Calculated properties

Rb₆Ir₃CoO₁₂ (R3̄, #148) by PBE+U → volume 18 Å³ per atom
orthorhombic SrNbO₃ by PBE → volume 13 Å³ per atom; vs experiment: volume 13.07 Å³/atom (diffraction)
ordered InP₀.₅Sb₀.₅ (R3̄m, #166), +2% equibiaxial strain in (0001) by PET-OMat-S (machine-learned potential) → volume 25 Å³ per atom
HfMoN₂ (P6̄m2, #187) by PET-OMat-S (machine-learned potential) → volume 11 Å³ per atom
Mg₄Zn₄S₅Se₃ (R3m, #160), -1% equibiaxial strain in (0001) by PBEsol → volume 22 Å³ per atom
ordered CoGa₀.₅Al₀.₅ (P4/mmm, #123), -1% equibiaxial strain in (110) by PET-MAD-S 1.6 (machine-learned potential) → volume 11 Å³ per atom
W₂MoSi₆ (C222, #21) by WC → volume 13 Å³ per atom
MoRuCuAl₆ (I4mm, #107) by PET-OMat-S (machine-learned potential) → volume 17 Å³ per atom